- trigonal In<sub>3</sub>PAs<sub>2</sub> (space group P3m1), +3% isotropic strain within the (0001) plane: DFT-PBE strain normal to the (0001) plane -1.670 %
- trigonal LaLu<sub>3</sub>O<sub>6</sub> (space group P3m1): DFT-r2SCAN mean electron effective mass 1.69 m_e
- Cs2NiO2 (space group I4/mmm), -1.6% biaxial strain in the (001) plane: DFT-PBEsol mean electron effective mass 3.70 m_e
- tetragonal PtHg (space group P4/mmm): DFT-PBEsol density 19.03 g/cm³, mean distance to the nearest neighbour 2.869 Å, lattice constant a 2.975 Å, lattice constant c 3.901 Å, mean distance from the Pt site to its 12 nearest neighbours 2.904 Å; vs lab value: a = 2.971, c = 3.825 Å (diffraction)
- CsCl-type RuSi (space group Pm-3m), at a pressure of 3 GPa: DFT-r2SCAN (remark: doubtful) density of states within about 0.2 eV of the Fermi level 0.098 states/eV per atom
- Pd5CoSi2Ge (space group Amm2), -2% uniaxial strain along [100]: PET-OMat-S (machine-learned potential) volume 14.2 Å³/atom
- orthorhombic CoNi<sub>3</sub>O<sub>4</sub> (space group Cmmm): DFT-PBE volume 9.5 Å³/atom
- Ba3Mg2CdB3O9F3 (space group R3): SevenNet-0 (machine-learned potential) bulk modulus 75 GPa
- trigonal VHfTaC<sub>3</sub> (space group P3m1): PET-OMAD-S (machine-learned potential) volume 10.6 Å³/atom
- cubic ordered Ba<sub>0.5</sub>Sr<sub>0.5</sub>Ge<sub>3</sub> (space group Fm-3m): DFT-PBE calculated band gap 0.00 eV
- hexagonal PtCu (space group P-6m2): PW91 density of states within about 0.2 eV of the Fermi level 0.433 states/eV per atom, mean Fermi velocity 7.470 10⁵ m/s
- Cs5NaSe3 (space group P-62m): HSE06@PBE calculated band gap 2.07 eV
- tetragonal LaCuOSe (space group P4/nmm), -2.4% isotropic strain within the (001) plane: WC calculated smallest direct gap 1.495 eV; vs lab value: unstrained LaCuOSe (P4/nmm): band gap = 2.8 eV (direct)
- rhombohedral Na<sub>2</sub>HCl (space group R-3m): DFT-PBE (remark: doubtful) birefringence (extraordinary less ordinary index) -0.033
- tetragonal PbSrSn<sub>2</sub>O<sub>6</sub> (space group P4/mmm): SCAN (remark: doubtful) hole mass (harmonic mean over directions) 1.355 m_e
- tetragonal Sc<sub>2</sub>Si<sub>3</sub>N<sub>4</sub>O<sub>3</sub> (space group P-42<sub>1</sub>m): MACE-MPA-0 (machine-learned potential) formation energy -2.04 eV/atom
- wurtzite AlSb (space group P6<sub>3</sub>mc), +0.75% isotropic strain within the (0001) plane: DFT (LDA) calculated band gap 0.86 eV; vs lab value: unstrained AlSb (phase not stated): band gap = 1.6 eV (indirect, conduction minimum near X)
- tetragonal La<sub>2</sub>RuAlO<sub>6</sub> (space group P4/mmm): DFT-PBEsol (remark: doubtful) largest spin moment on one atom 0.209 μB
- hexagonal NbC (space group P6<sub>3</sub>/mmc), lattice fixed to that of NbN: DFT-PBE lowest optical phonon at the zone centre (negative if imaginary) 160.2 cm⁻¹
- Ga2InN3 (space group P-3m1): DFT (LDA) (remark: doubtful: the gap is so narrow that the bands may be inverted) mean electron effective mass 0.22 m_e
- SnC7 (space group P-43m), on the lattice of GeC7: revPBE (remark: doubtful) mean electron effective mass 0.47 m_e
- orthorhombic CaFeAlO<sub>4</sub> (space group Ccc2): PBE+U lattice constant a 8.220 Å, lattice constant b 16.72 Å, lattice constant c 6.170 Å
- rhombohedral Y<sub>3</sub>FeIr<sub>5</sub> (space group R-3): DFT-PBE formation energy -0.44 eV/atom
- monoclinic Fe<sub>2</sub>CoCu (space group P2/m): DFT-PBE density of states within about 0.2 eV of the Fermi level 0.858 states/eV per atom, mean Fermi velocity 2.985 10⁵ m/s, spin polarisation near the Fermi level -56.25 %, largest spin moment on one atom 2.538 μB
- WTiO4 (space group Cmmm): DFT-PBEsol density of states within about 0.2 eV of the Fermi level 0.621 states/eV per atom
- BaSrTi2O6 (space group P4/mmm): GW (G0W0 from PBE) calculated smallest direct gap 3.238 eV; vs lab value: BaSrTi2O6 (alloy, Pm-3m): smallest direct gap = 3.96 eV (film, optical transmittance)
- GaAlO3 (space group Cm), +2.25% biaxial strain in the (001) plane: PBE+D2 (remark: doubtful) hole mass (harmonic mean over directions) 5.003 m_e
- Ba4HfSnZr2O12 (space group P4/mmm): DFT (LDA) (remark: doubtful) hole mass (harmonic mean over directions) 1.192 m_e
- monoclinic ordered In<sub>0.5</sub>Ga<sub>0.25</sub>Al<sub>0.25</sub>As<sub>0.75</sub>P<sub>0.25</sub> (space group Cm), -1.2% isotropic strain within the (001) plane: DFT-PBEsol hole mass (harmonic mean over directions) 0.101 m_e, energy relative to the unstrained cell 2.544 meV/atom, mean in-plane stress, positive in tension -1.394 GPa
- Rb3PdMnO4 (space group Cmcm): DFT-r2SCAN largest spin moment on one atom 3.610 μB
- NiAs-type AlP (space group P63/mmc): DFT-PBE volume 16.4 Å³/atom
- monoclinic ordered In<sub>0.25</sub>Ga<sub>0.25</sub>Sc<sub>0.5</sub>N (space group Pm): DFT (LDA) (remark: doubtful) hole mass (harmonic mean over directions) 1.662 m_e